Simulation summary

RbNbO₃ (rubidium niobate) in P4mm / HSE / theoretical minimum vertical gap between the valence and conduction bands 4.07 eV / theoretical band gap with SOC 3.07 eV
InS₃Sc in Cmc2₁ / HSE06+D3 / theoretical minimum vertical gap between the valence and conduction bands 2.75 eV / theoretical band gap with SOC 2.60 eV / crystallographic density Dx 3.80 g/cm^3 / signed distance to the hull of all other phases (positive above) 50 meV per atom
Lu3CuO6 in P-1 / r2SCAN+U / theoretical minimum vertical gap between the valence and conduction bands 0.98 eV
Cd₂O₃Zn in Imm2 / HSE / theoretical minimum vertical gap between the valence and conduction bands 1.26 eV / theoretical band gap with SOC 1.25 eV
AuCuS in Cmcm / HSE / theoretical minimum vertical gap between the valence and conduction bands 1.90 eV / crystallographic density Dx 7.55 g/cm^3 / signed distance to the hull of all other phases (positive above) 13 meV per atom
Na₄SnO₄ (sodium orthostannate) in P1̄ / r2SCANh / theoretical minimum vertical gap between the valence and conduction bands 3.59 eV / crystallographic density Dx 3.44 g/cm^3 / signed distance to the hull of all other phases (positive above) 27 meV per atom
Sm2Bi2Ti3O12 in I4/mmm / HSE (remark: 4f levels left out) / theoretical minimum vertical gap between the valence and conduction bands 4.00 eV
AlNaTe₂ in I4̄2d / HSE / theoretical minimum vertical gap between the valence and conduction bands 3.09 eV
Al₆O₁₁Sr₂ in Pnnm / HSE / theoretical minimum vertical gap between the valence and conduction bands 5.93 eV
Cu2HgSiTeS3 in Cm / HSE / theoretical minimum vertical gap between the valence and conduction bands 1.34 eV / crystallographic density Dx 5.58 g/cm^3 / signed distance to the hull of all other phases (positive above) 82 meV per atom
Ag2ZnSiO4 in Pc / HSE / theoretical minimum vertical gap between the valence and conduction bands 2.34 eV / theoretical band gap with SOC 2.18 eV
O₆PdV₂ in C2/c / r2SCAN+U / theoretical minimum vertical gap between the valence and conduction bands 0.82 eV / theoretical band gap with SOC 0.80 eV
Ba₂O₅W in Pnma / r2SCANh / theoretical minimum vertical gap between the valence and conduction bands 4.17 eV / theoretical band gap with SOC 4.08 eV / crystallographic density Dx 7.33 g/cm^3 / signed distance to the hull of all other phases (positive above) -8 meV per atom; vs expt.: band gap 3.9 eV (powder, UV-vis diffuse reflectance)
Li₂Se₃Sn₂ in C2/m / HSE / theoretical minimum vertical gap between the valence and conduction bands 0.97 eV
PrS₆Y₃ in P2₁/m / HSE (remark: 4f levels left out) / theoretical minimum vertical gap between the valence and conduction bands 1.81 eV
K2NaBP2 in C2/m / HSE / theoretical minimum vertical gap between the valence and conduction bands 2.57 eV / crystallographic density Dx 1.76 g/cm^3 / signed distance to the hull of all other phases (positive above) -2 meV per atom